Within r2SCAN, lanthanum manganese germanide (LaMnGe) (P4/nmm) (remark: doubtful: it relaxed to a cell whose proportions differ from the given one's by over 8%) is found to have a volume of 23.1 Å³ per atom.

Within HSE06, hexagonal C40 titanium disilicide (ε_biax = -2% in the (10-10) plane) is found to have a volume of 13.4 Å³ per atom. As measured, unstrained TiSi2 (Fddd) has a volume of 14.14 Å³/atom (diffraction).

rock-salt vanadium nitride (Fm-3m) was studied in r2SCAN-L, where its volume equals 8.7 Å³ per atom. As measured, it has a volume of 8.77 Å³/atom (diffraction).

Co₃Ni intermetallic (I4/mmm) (under uniaxial strain of +2% in the [110] direction) was studied in r2SCAN, where its volume equals 10.8 Å³ per atom.